DFT results

B31 nickel monosilicide | AM05 | stiffness matrix element C33 250 GPa | stiffness matrix element C44 122 GPa | stiffness matrix element C66 146 GPa
cotunnite-type calcium hydride | r2SCAN+D3 | formation energy per atom -0.7 eV/atom; vs lab value: formation enthalpy -0.674 eV/atom (orthorhombic)
Ni3Sn-type lanthanum trialuminide | PBE0 | formation energy per atom -0.5 eV/atom; vs lab value: formation enthalpy -176 kJ/mol, or -0.456 eV/atom (powder, direct calorimetry)
AuCu3-type In3Tm | r2SCAN+D3 | formation energy per atom -0.5 eV/atom
double perovskite barium nickel tungstate | r2SCAN0 | volume per atom 13 Å³ per atom; vs lab value: volume 13.12 Å³/atom (diffraction)
ZnEu2Ge2OS6 in P-421m | optB88-vdW | spin magnetic moment of Eu 6.70 Bohr magnetons
olivine-type beryllium aluminate | PBEsol | lattice parameter a 9.426 Å | lattice parameter b 5.488 Å | cell length c 4.437 Å; vs lab value: a = 9.396, b = 5.471, c = 4.424 Å (298 K, diffraction, on the paper's own axes)
cubic scandium fluoride | r2SCANh | calculated band-gap energy 8.2 eV
cubic boron arsenide in F-43m | r2SCAN+D4 (remark: without LO-TO splitting) | highest-frequency Γ mode without LO–TO splitting 706 cm-1; vs lab value: highest zone-centre phonon 698 cm⁻¹ (zinc blende, single crystal, 294 K, Raman spectroscopy)
Nb3Se5Cl7 in P21/m | revPBE (remark: it relaxed far from the starting structure) | volume per atom 45 Å³ per atom; vs lab value: volume 24.81 Å³/atom (diffraction)
potassium tetraborate in P-1 | HSE06 | formation energy per atom -2.5 eV/atom; vs lab value: K2B4O7 (phase not stated): formation enthalpy -2.6519 eV/atom (298 K)
ytterbium hexaboride in Pm-3m | r2SCANh | net magnetization 0.0 Bohr magnetons per atom
ulexite (NaCaB5O6(OH)6·5H2O) | r²SCAN | crystal cohesive energy 4.70 eV/atom
bismuth tungstate in Pca21 | optB86b-vdW | lattice parameter a 5.462 Å | lattice parameter b 16.521 Å | cell length c 5.453 Å; vs lab value: a = 5.434, b = 16.426, c = 5.456 Å (powder XRD, on the paper's own axes)
manganese niobate in Pbcn | r2SCAN+rVV10 | calculated band-gap energy 2.0 eV
kieserite-type FeSO4·H2O | r2SCANh | volume per atom 10 Å³ per atom; vs lab value: volume 10.12 Å³/atom (298 K, diffraction)